Simulation summary

We ran HSE06 on the (100) surface of CsLiCu2Br4 [I222] (9.8 Å film) and found that its electron affinity χ is 2.53 eV.
We ran SevenNet-l3i5 (machine-learned potential) on the (100) surface of CuCN2 [Cmcm] (4.5 Å film) and found that its E_surf is 0.47 J/m².
We ran BEEF-vdW on the (110) surface of CaBi [P4/mmm] (7.9 Å film) and found that its work function Φ is 3.45 eV.
We ran PBEsol on CdBiS2Cl [C2/m, no. 12] and found that its average volume per atom is 23.3 A^3/atom. Measurements on CdBiS2Cl (Pnma) find a volume of 23.76 Å³/atom (293 K, diffraction).
We ran r²SCAN+SOC on TaNi4Cu [F-43m, no. 216] and found that its average DOS within approximately ±0.4 eV of the Fermi level is 0.681 states/eV per atom.
We ran HSE06 on the (010) surface of Ba3Ge4 [Immm, no. 71] (film thickness 10.0 Å) and found that its average DOS within approximately ±0.2 eV of the Fermi level is 0.363 states/eV per atom.
When Cu substituting for Ni (site 2 of 2) in Ni3V2O8 [Cmce] (1 in 6) is calculated with HSE06 (remark: doubtful: it includes the strain energy of another functional's geometry), the substitution energy E_sub is 1.98 eV.
When Ag2In2STe3 [C2] is calculated with PET-OMat-S (machine-learned potential), the bulk modulus is 38 GPa.
We ran r²SCAN on the (110) surface of BeGeAs2 [I-42d, no. 122] (film thickness 7.6 Å) and found that its E_vac − E_VBM is 5.30 eV.
We ran HSE06 on the (11-20) surface of ZrTiNi2Ge2 [R3m, no. 160] (film thickness 8.1 Å) and found that its E_vac − E_VBM is 4.00 eV.
We ran LAK on Li2RaGeTe4 [I-42m, no. 121] and found that its calculated Eg is 0.90 eV.
We ran PBEsol on a Sb-on-Si substitution in magnesium silicide (Mg2Si) [Fm-3m, no. 225] (1-in-16 replacement) (remark: doubtful) and found that its substitution energy E_sub is -0.54 eV.
We ran r²SCAN+rVV10 on a 2D sheet of CdI2-type silicon disulfide (N = 3 layers) and found that its cleaving energy is 0.30 J/m².
When a Cr-on-Sn substitution in lanthanum stannate (La2Sn2O7) [Fd-3m, no. 227] (1-in-8 replacement) is calculated with r²SCAN, the total spin moment per cell is 2 μ_B and the maximum local spin moment is 1.846 μ_B.
When a N-on-S substitution (site 8 of 8) in Hf2ZrTiS8 [P1, no. 1] (1-in-16 replacement) is calculated with rVV10 (remark: doubtful: it relaxed to a cell whose proportions differ from the given one's by over 8%), the calculated largest spacing between adjacent energy levels near the Fermi level is 0.393 eV and the calculated energy gap between occupied and unoccupied states is 0.000 eV.
When IrRhP4 [Pc, no. 7] is calculated with rSCAN, the average electron effective mass is 1.08 m0.